DFT results

[DFT-HSE06] CdBe2SSe2 in Cmc21, on the lattice of Be2ZnSSe2: lowest zone-center optical phonon frequency (negative if imaginary) = 61.99 cm⁻¹
[MACE-MPA-0 (machine-learned potential)] Hg4ZnSe2Te3 in I-4m2: lowest zone-center optical phonon frequency (negative if imaginary) = 21.57 cm⁻¹
[DFT (LDA)] KLiCdS2 (potassium lithium cadmium sulfide) in P3m1: calculated Eg (direct) = 1.359 eV
[DFT-HSE06] HgCs2GeCl6 in Fm-3m: calculated Eg (direct) = 2.362 eV
[DFT-PBEsol] In4NAs2Sb in P3m1 (remark: without LO-TO splitting): top zone-centre optical mode = 489 cm⁻¹
[HISS+SOC] L12 AlPt3: density of electronic states g(E) within roughly 0.2 eV on either side of the Fermi level = 0.473 states/eV per atom, Fermi velocity averaged over the Fermi surface = 4.253 10⁵ m/s
[DFT-r2SCAN] SrMg2TeO6 in R-3 (remark: doubtful: two programs disagree under PBEsol): Δn (ne − no) = 0.050
[N12] Sc3N2 (scandium nitride) in R-3m: density of electronic states g(E) within roughly 0.2 eV on either side of the Fermi level = 0.584 states/eV per atom
[DFT-PBEsol] Zr2NiSb (zirconium nickel antimonide) in Amm2: average volume per atom = 19.2 Å³/atom
[DFT-r2SCAN] CaCu2Te2 (calcium copper telluride) in P-3m1: average volume per atom = 23.9 Å³/atom
[DFT-r2SCAN] Al-La-Y compound AlLa2Y in I-4m2: formation enthalpy = -0.16 eV atom⁻¹
[DFT-PBEsol] MgZnO2 (magnesium zinc oxide) in P-4m2: bulk modulus = 133 GPa
[DFT-r2SCAN] GaAlNSb in Cc: CBM effective mass = 0.10 m0
[SCAN+rVV10] 2H-YCuO2 in P63/mmc: average volume per atom = 15.2 Å³/atom
[DFT-r2SCAN] GaAl3N4 (gallium aluminum nitride) in P-4m2, -3.6% biaxial strain in the (001) plane: (001) out-of-plane strain = 3.624 %
[r²SCAN+D3(BJ)] TeSe2 in C2, +1.6% uniaxial strain along [010]: lowest zone-center optical phonon frequency (negative if imaginary) = 101.7 cm⁻¹
[DFT-PBEsol] LuO2 (lutetium oxide) in P-1: density of electronic states g(E) within roughly 0.2 eV on either side of the Fermi level = 0.455 states/eV per atom
[DFT-PBEsol] Ti-W-Ni-Zn compound TiWNi2Zn2 in P-3m1: bulk modulus = 190 GPa
[DFT-PBEsol] MoPt2-type Pt2V in Immm, -0.75% biaxial strain in the (010) plane: average volume per atom = 14.1 Å³/atom [lab value: unstrained Pt2V (Immm): volume 14.39 Å³/atom (diffraction)]
[r²SCAN+rVV10] Ba2SrMn2O8 (barium strontium manganese oxide) in R-3m: magnetic moment = 0.31 μB/atom
[DFT-HSE06] stannite Cu2HgSnSe4 in I-42m, +1% uniaxial strain along [110]: calculated Eg (direct) = 0.293 eV [lab value: unstrained Cu2HgSnSe4 (tetragonal, I-42m): band gap 0.17 eV]
[DFT-PBEsol] beta-nickel monoaluminide, -1% uniaxial strain along [110]: density of electronic states g(E) within roughly 0.2 eV on either side of the Fermi level = 0.414 states/eV per atom, Fermi velocity averaged over the Fermi surface = 6.982 10⁵ m/s, energy relative to the unstrained structure = 0.954 meV per atom, longitudinal stress in uniaxial tension (+) or compression (−) = -2.529 GPa
[r²SCAN+rVV10] MoZrSe2Te2 in P-6m2: calculated band gap Eg = 0.00 eV
[PET-MAD-S 1.6 (machine-learned potential)] CdZn2Se2S in Cc: bulk modulus = 60 GPa
[MACE-MPA-0 (machine-learned potential)] Ir-Cu compound IrCu in Pm-3m: bulk modulus = 230 GPa
[HSE06@PBE] hexagonal lithium phosphide, at 12 GPa: calculated band gap Eg = 0.99 eV
[rVV10] NbWS2Te2 in Cm: average volume per atom = 23.3 Å³/atom
[DFT (LDA)] Ag3P11 (silver phosphide) in Cm: calculated band gap Eg = 0.80 eV
[HSE06+D3(BJ)] hexagonal Sb2Te in P-3m1: average volume per atom = 29.6 Å³/atom
[MACE-MPA-0+D3(BJ) (machine-learned potential)] AgAlO2 in P3m1: average volume per atom = 11.0 Å³/atom [lab value: AgAlO2 (P63/mmc): volume 11.09 Å³/atom (diffraction)]
[DFT-HSE06] Sc-Fe-Ru-In compound Sc2FeRuIn2 in Amm2, +3.6% uniaxial strain along [100] (remark: doubtful: the k-points may have missed a band edge, or a crossing of bands): calculated band gap Eg = 0.75 eV
[r²SCAN+SOC] Tl3TeI in C2/m (remark: doubtful: it includes the strain energy of another functional's geometry): formation enthalpy = -0.45 eV atom⁻¹